Computed values

We ran PBEsol on PdAuIn2 in P-3m1 (remark: without LO-TO splitting) and found that its top zone-centre optical mode is 196 cm-1.
We ran HSE06 on NaZrPO5 in C2/c ((001) in-plane biaxial strain of +2.4%) and found that its onset of the high-absorption region (α ≥ 10/μm) is 6.375 eV, its reflectivity at 589 nm is 7.075 %, its n(589 nm) is 1.725, its imaginary refractive index (589 nm) is 0.000, its n(193 nm) is 2.433 and its imaginary refractive index (193 nm) is 0.200.
We ran BEEF-vdW on C12H36Cl12O6S6Tc3 in P-1 and found that its largest local spin magnetic moment μ_spin is 2.412 μB.
We ran LDA on SrTlO3 in Pm-3m (in the BaTlO3 lattice) and found that its density of states N(E) averaged over approximately EF ± 0.2 eV is 0.514 states/eV per atom.
We ran optPBE-vdW on La2SnBr2 in R-3m and found that its elastic constant C13 is 11.67 GPa, its elastic constant C33 is 22.16 GPa, its elastic constant C44 is 7.95 GPa and its νH is 0.272.
We ran PBEsol on NaBeBi in P4/nmm (remark: without LO-TO splitting) and found that its top zone-centre optical mode is 441 cm-1.
We ran HSE06 on Pb7S5Se2 in C2/m ((001)-plane biaxial strain: +3%, cell clamped out of plane) and found that its calculated smallest valence-to-conduction band gap at the same k-point is 1.022 eV, its strain-induced change in total energy is 18.32 meV per atom and its avg. in-plane stress (+ = tension) is 3.341 GPa.
When Ba2SrLu4O9 in R32 (at a pressure of 5 GPa) is calculated with r2SCAN, the directional harmonic mean hole mass ⟨1/mh*⟩⁻¹ is 1.056 m_0.
We ran BEEF-vdW on BaSeP2O8 in C2/m and found that its volume per atom is 14.5 Å3/atom.
Experimentally, Co (P63/mmc) has a C44 of 75.5 GPa (hcp, single crystal, 298 K), a Poisson's ratio of 0.32 (single crystal, Voigt-Reuss average of measured single-crystal constants), a longitudinal speed of sound of 5.88 km/s (293 K), a transverse speed of sound of 3000 m/s and a Debye temperature of 385 K (hexagonal, mean value). We ran MEAM (force field) on hcp Co in P63/mmc and found that its elastic constant C44 is 68.78 GPa, its νH is 0.311, its polycrystalline longitudinal sound velocity is 5.895 km/s, its aggregate shear-wave velocity VS is 3.087 km/s and its θD^el is 461.5 K.
When NbMn2Te6 in C2/m (+0.8% biaxial strain in the (010) plane) is calculated with HSEsol, the largest local spin magnetic moment μ_spin is 3.950 μB.
When WCu6Al5 in Cmmm is calculated with PBEsol, the volume per atom is 13.1 Å3/atom.